Simulation summary

Q: What does PBE give for rutile SnO2 (#136) ((001) plane strained biaxially by +1%)?
A: The computed band gap is 0.6 eV.
When unstrained SnO2 (tetragonal, P42/mnm) is measured, the band gap is 3.6 eV.

Task: estimate the r2SCAN result for Ag3Zn3Pb2 (Pmm2).
Answer: density 9.639 g/cc, nearest-neighbor distance averaged over all atoms 2.787 angstrom, a 4.443 angstrom, length of lattice vector b 5.719 angstrom, unit-cell parameter c 6.334 angstrom and ⟨d⟩ from the Pb site to its 12 NNs 3.261 angstrom

Task: estimate the PBEsol result for MgCdZn2S4 (P3m1) (+1% biaxial strain in the (0001) plane).
Answer: lowest zone-centre optic mode frequency (negative when imaginary) 37.80 1/cm, relative permittivity ε_r (electronic contribution, averaged over directions) 5.530 and long-wavelength refractive index n_∞ averaged over polarisation directions 2.352

Q: What does GFN1-xTB (tight binding) give for CuPt-ordered InAlP2 (R3m) (-1.2% biaxial strain in the (0001) plane)?
A: The mean atomic volume is 23 Å^3/atom.

Q: What does PET-OMat-S (machine-learned potential) give for TiFeO3 (#161)?
A: The mean atomic volume is 11 Å^3/atom.
Experiment gives TiFeO3 (R-3) a volume of 10.53 Å³/atom (diffraction).

Task: estimate the SevenNet-0 (machine-learned potential) result for NiTi2S2Se2 (#12).
Answer: bulk modulus B 88 GPa

Q: What does r2SCAN give for Ta5NbRu6 (#12) (at 4 GPa)?
A: The mean atomic volume is 16 Å^3/atom.

Task: estimate the SCAN result for TiVGe4 (#22) (+1.6% strain applied along the [100] axis).
Answer: DOS near E_F (about ±0.2 eV) 0.447 states/eV per atom

Q: What does PBEsol give for Tl2Cu2SnS4 (Ibam) (+1.2% biaxial strain in the (100) plane)?
A: The computed band gap is 0.0 eV.
Experimentally, unstrained Tl2Cu2SnS4 (Ibam) has a band gap of 1.4 eV (powder).

Task: estimate the PBEsol result for FeNiB2 (#26) ((001) plane strained biaxially by +1.5%).
Answer: strain energy 5.320 meV atom⁻¹ and mean in-plane stress (negative in compression) 7.482 GPa

Task: estimate the r2SCAN result for Cr7AgO12 (#204).
Answer: net magnetic moment μ 0.9 μB/atom

Q: What does SevenNet-l3i5 (machine-learned potential) give for cubic ScN (+2% biaxial strain parallel to (001), zero out-of-plane strain) (remark: without LO-TO splitting)?
A: The highest phonon wavenumber at q = 0 (without LO–TO splitting) is 308 1/cm.
In experiments on ScN (Fm-3m), the highest zone-centre phonon is 340.7 cm⁻¹ (film, spectroscopic ellipsometry).

Q: What does PBE give for Heusler VMn2Al (Fm-3m) (remark: doubtful)?
A: The mean atomic volume is 12 Å^3/atom.

Q: What does PBEsol give for Sn2CGe (#115)?
A: The DOS near E_F (about ±0.2 eV) is 0.175 states/eV per atom, the ⟨v_F⟩ is 3.916 10⁵ m/s, the Hill-averaged shear modulus G_H is 39.76 GPa, the Hill Young's modulus E_H is 102.0 GPa, the elastic modulus C11 is 129.4 GPa and the elastic modulus C12 is 47.87 GPa.

Task: estimate the PBE result for Au3Cd (#221) (at 6 GPa) (remark: without LO-TO splitting).
Answer: highest phonon wavenumber at q = 0 (without LO–TO splitting) 150 1/cm

Task: estimate the PBEsol result for wurtzite InAs.
Answer: nearest-neighbor distance averaged over all atoms 2.630 angstrom, a 4.289 angstrom, unit-cell parameter c 7.048 angstrom and ⟨d⟩ from the In site to its 4 NNs 2.632 angstrom
Experimentally, it has a = 4.274 Å (wurtzite).